Computed values

## trigonal HfSSe [P3̄m1]
HSE06@PBE results
computed smallest direct gap: 2.485 eV

## A-type Y2O3 [P-3m1], +1% biaxial strain in the (11-20) plane
GW (G0W0@PBEsol) results
computed smallest direct gap: 6.049 eV
measured: unstrained Y2O3 (Ia-3): band gap = 5.6 eV (approximate)

## trigonal magnesium zinc oxide (MgZnO₂) [P3m1]
PBE0@PBE results
computed smallest direct gap: 3.854 eV
measured: MgZnO2 (alloy, P63mc): band gap = 4.5 eV (film)

## rhombohedral mercury zinc telluride (HgZnTe₂) [R3m]
r²SCAN+D3(BJ)-ATM+SOC results
computed smallest direct gap: 0.178 eV

## monoclinic indium gallium aluminum antimonide (InGaAl₂Sb₄) [Pm], -1% strain applied along the [001] axis
PBE0@PBE results
computed smallest direct gap: 1.410 eV

## rhombohedral SiGe [R3̄m], +1% strain applied along the [112̄0] axis
mBJ results
computed smallest direct gap: 0.983 eV

## monoclinic In₂Si₂O₇ [C2/m]
PBE results
computed smallest direct gap: 2.966 eV

## 1T-HfS₂, -2% strain applied along the [11̄00] axis
GW (G0W0@LDA) results
computed smallest direct gap: 2.765 eV

## monoclinic AlB₃N₄ [C2/m], P = 2 GPa
PBE+D3 results
computed smallest direct gap: 2.342 eV

## trigonal mercury zinc selenide (HgZnSe₂) [P3m1], P = 3 GPa
HSE06 results
computed smallest direct gap: 0.690 eV

## Ag3Br2I [P-6m2]
HSE06@PBE results
computed smallest direct gap: 1.389 eV

## quartz (SiO₂) [P3₂21], +1% (0001) biaxial strain, out-of-plane dimension fixed
HSE06@PBE results
computed smallest direct gap: 7.939 eV
measured: unstrained SiO2 (P42/mnm): optical gap = 8.75 eV (single crystal, 290 K, optical absorption threshold)

## trigonal gallium aluminum arsenide (GaAl₂As₃) [P3m1]
GLLB-SC results
computed smallest direct gap: 1.905 eV

## rhombohedral thallium bismuth selenide (Tl₃BiSe₃) [R3m]
PBE results
computed smallest direct gap: 0.986 eV

## rhombohedral cesium lithium indium chloride (Cs₂LiInCl₆) [R3̄m]
GLLB-SC results
computed smallest direct gap: 6.014 eV

## rhombohedral aluminum selenide (Al₂Se₃) [R3]
GW (G0W0@PBE) results
computed smallest direct gap: 2.453 eV
measured: Al2Se3 (wurtzite, P63mc): band gap = 3.1 eV (298 K)

## Ge₄Te₃S, 2D slab, +2.4% in-plane biaxial strain
MS2 results
computed smallest direct gap: 1.136 eV

## orthorhombic scandium indium nitride (Sc₂InN₃) [Immm], (001) biaxial strain, ε = +1.2%
HSE06 results
computed smallest direct gap: 2.962 eV

## monoclinic In₃AlPAs₃ [Pm], P = 3 GPa
LAK results
computed smallest direct gap: 1.389 eV

## hexagonal indium gallium aluminum oxide (In₂GaAlO₆) [P6̄m2], P = 9 GPa
PBE results
computed smallest direct gap: 2.290 eV

## rhombohedral scandium aluminum nitride (Sc₃AlN₄) [R3̄m]
PBE0 results
computed smallest direct gap: 3.374 eV

## cubic cadmium zinc oxide (CdZn₃O₄) [P4̄3m]
LDA results
computed smallest direct gap: 0.249 eV
measured: CdZn3O4 (alloy, P63mc): band gap = 2.46 eV (film, near-band-edge luminescence)

## tungsten selenide (WSe₂), 2D slab, with the lattice vectors of WS₂
HSE06@PBE results
computed smallest direct gap: 2.735 eV

## BiSnSbSe₄, 2D slab
r2SCAN results
computed smallest direct gap: 0.993 eV

## CuAu-ordered InGaP₂ [P4̄m2], (001) biaxial strain, ε = +0.8%
PBE results
computed smallest direct gap: 1.008 eV
measured: unstrained Ga0.5In0.5P (alloy, F-43m): band gap = 1.98 eV

## monoclinic hafnium zirconium oxide (HfZr₃O₈) [Cm]
PBE+U results
computed smallest direct gap: 4.766 eV

## TaSbO5 [Pm]
PBEsol+U results
computed smallest direct gap: 1.858 eV

## orthorhombic gallium aluminum arsenide (Ga₂AlAs₃) [Imm2], (001) biaxial strain, ε = +1.6%
PBEsol results
computed smallest direct gap: 0.638 eV

## orthorhombic BC₂N [P222₁], P = 2 GPa
GW (G0W0@PBE) results
computed smallest direct gap: 3.545 eV

## cubic AlP
PBEsol+D3 results
computed smallest direct gap: 3.408 eV
measured: smallest direct gap = 3.63 eV (zincblende, at zone centre, extrapolated to 0 K)

## tetragonal magnesium tantalum niobium oxide (MgTaNbO₆) [P4₂nm], (001) biaxial strain, ε = +0.75%
HSE06@PBE results
computed smallest direct gap: 4.407 eV

## rocksalt LiBr, P = 1.5 GPa
HSE06 results
computed smallest direct gap: 6.451 eV
measured: LiBr (NaCl structure, Fm-3m) at ambient pressure: band gap = 7.6 eV